First-principles data

HSE06 run on ordered Ga₀.₆Al₀.₄As (space group I4̄m2), under biaxial strain of +2% in the (001) plane, other dimensions fixed (remark: doubtful: the k-mesh, or the interpolation on it, may be too coarse) finished: calculated bandgap energy = 1.5 eV; vs measured: Ga0.6Al0.4As (alloy, F-43m): band gap 1.92 eV (film, 296 K, band-edge photoluminescence peak energy, composition by AES)
OFR2 run on AlFe₃U₂ (space group P6₃/mmc) (remark: doubtful) finished: calculated bandgap energy = 0.0 eV
WC run on SnCdCl₆ (space group R3̄) finished: calculated bandgap energy = 1.9 eV
evGW@r2SCAN run on alpha-nitrogen (N), relaxed from P213 finished: calculated bandgap energy = 15.2 eV; vs measured: N2 (Pa-3): optical gap 8.5 eV (film, 6 K, VUV absorption)
BLYP run on NiZrGe (space group Pnma), +2% strain applied along the [010] axis finished: calculated bandgap energy = 0.0 eV
HSE06 run on PbSnBeMgAs₄ (space group C2) finished: calculated bandgap energy = 0.7 eV
SCAN run on Ga₃HgIr₄ (space group P4/mmm) finished: calculated bandgap energy = 0.0 eV
SOGGA run on C14H10 (space group P21), at 3 GPa finished: calculated bandgap energy = 2.6 eV